Calculations on Fe$_{2}$Co (No. 139) with LDA+SOC yield a computed band gap E$_{g}$ of 0.0 eV.
With PBEsol, we obtain for the $\mathrm{Sc_{Y}}$ defect (next to 4 Au and 4 Ga) in Y$_{3}$Au$_{2}$Ga (No. 123) (on 1 of 12 sublattice sites) a DOS within ~0.4 eV of E$_{F}$ of 0.661 states/eV per atom.
Calculations on the $\mathrm{Mn_{Ni}}$ defect in ZrNi$_{2}$Si$_{2}$ (No. 139) (on 1 of 10 sublattice sites) with mBEEF yield a DOS within ~0.4 eV of E$_{F}$ of 0.529 states/eV per atom.
Calculations on a neutral Mg interstitial in Mg14GaSn (Amm2) (32-atom cell) with LDA yield a DOS within ~0.4 eV of E$_{F}$ of 0.354 states/eV per atom.
With HSE06, we obtain for the $\mathrm{P_{B}}$ defect in Sc$_{2}$TiRh$_{5}$B$_{2}$ (No. 127) (on 1 of 8 sublattice sites) (remark: doubtful: it includes the strain energy of another functional's geometry) a substitution energy of -0.2 eV.
Calculations on LaUAs2 (P4/mmm) with PBEsol yield a computed band gap E$_{g}$ of 0.0 eV.
With r2SCAN, we obtain for the $\mathrm{P_{Sb}}$ defect in Ga$_{3}$As$_{2}$Sb (No. 115) (on 1 of 4 sublattice sites) a unit-cell parameter a of 4.081 Å, a lattice constant c of 17.28 Å, an average of the 4 shortest interatomic distances from the doping site of 2.394 Å and a relative change in mean atomic volume of -3.058 %.
Calculations on the neutral $\mathrm{Cr_{Ir}}$ defect (site 1 of 5) in CrIr$_{5}$ (No. 38) (in the chromium-rich limit, using a cell of 36 atoms) with PET-OMat-S (machine-learned potential) yield an E$_{form}$ of -0.8 eV.
Calculations on a slab model of the (10$\bar{1}$0) surface of HfNbCSn (~8 Å thick) with HISS yield a DOS within ~0.2 eV of E$_{F}$ of 0.477 states/eV per atom.
With r2SCAN, we obtain for KHg$_{4}$BiAs$_{2}$ (No. 99) a volume per atom of 28 Å3/atom.
With PBEsol+DMFT, we obtain for YRu$_{4}$P$_{2}$ (No. 136) a maximum long-time d-shell magnetic moment in the paramagnetic phase of 0.106 μB and a largest instantaneous d-shell magnetic moment of 1.516 μB.
With r2SCAN, we obtain for a neutral Ti vacancy (V_Ti) in titanium tungsten molybdenum silicide (TiWMo₂Si₈) (P4/mmm) (calculated in a cell of 48 atoms) a DOS within ~0.4 eV of E$_{F}$ of 0.213 states/eV per atom.
Calculations on Ni$_{5}$Al (No. 189) with r2SCAN yield a heat of formation of -0.2 eV/atom.
Calculations on the CaPdAgZn (11$\bar{2}$0) surface (No. 160) (thickness t = 6.6 Å) with PBEsol yield a work function φ of 4.0 eV.
With r2SCAN, we obtain for B substituting for O in Y2Sc6O (Fm-3m) (1 in 4) a DOS within ~0.4 eV of E$_{F}$ of 1.441 states/eV per atom.
Calculations on rock-salt SrS (Fm-3m) with r2SCAN yield a volume per atom of 28 Å3/atom. Experiment gives it a volume of 27.26 Å³/atom (diffraction).
With r2SCAN, we obtain for the V$_{2}$W$_{5}$ (001) surface (No. 12) (thickness t = 13.7 Å) a DOS within ~0.2 eV of E$_{F}$ of 0.629 states/eV per atom.
With r2SCAN, we obtain for the $\mathrm{Sb_{Nb}}$ defect (site 3 of 4) in Ta$_{3}$Nb$_{4}$CN$_{6}$ (No. 107) (doped with 12.5% antimony) a unit-cell parameter a of 3.096 Å, a lattice constant c of 32.36 Å, an average of the 6 shortest interatomic distances from the doping site of 2.385 Å and a relative change in mean atomic volume of 2.568 %.
Calculations on Ca$_{2}$PdIn (No. 123) with OFR2 (remark: doubtful: it includes the strain energy of another functional's geometry) yield a heat of formation of -0.5 eV/atom.
With SevenNet-l3i5 (machine-learned potential), we obtain for the $\mathrm{P_{C}}$ defect (site 3 of 4) in Hf$_{2}$Ti$_{3}$Nb$_{3}$C$_{4}$ (No. 156) (on 1 of 16 sublattice sites) a substitution energy of 0.5 eV.
Calculations on AgZn$_{4}$ (No. 12) with PBEsol yield a volume per atom of 14 Å3/atom.
With r2SCAN, we obtain for the (001) surface of WPd4 (I4/m) (3.8 Å film) a DOS within ~0.2 eV of E$_{F}$ of 1.028 states/eV per atom.
Calculations on ordered V$_{6}$Al$_{0.5}$Ga$_{0.5}$N (No. 148) with r2SCAN yield a computed band gap E$_{g}$ of 0.0 eV.
With PBEsol+SOC, we obtain for the (001) surface of MnGaSn (I4/mmm) (6.1 Å film) a DOS within ~0.2 eV of E$_{F}$ of 0.868 states/eV per atom, a maximum local spin moment of 3.071 μB and a largest magnitude of the atomic orbital moment μ$_{L}$ of 0.023 μB.